Simulation summary

HfSb (P6₃/mmc, No. 194)
functional: r2SCAN meta-GGA
V/N: 24 Å³/atom

Hf₂Ti₂Mn₃Ir (Pmmm, No. 47), under biaxial strain of -0.8% in the (100) plane
functional: DFT (PBEsol)
V/N: 14 Å³/atom

NaAlSiO₄ (I-4, No. 82), ordered, space group I-4, 33% unlike pairs
functional: HSE06 hybrid DFT
V/N: 14 Å³/atom
measured: NaAlSiO4 (P32): volume = 13.44 Å³/atom (300 K, diffraction)

RuGe₂ (C2/m, No. 12)
functional: SG4
V/N: 15 Å³/atom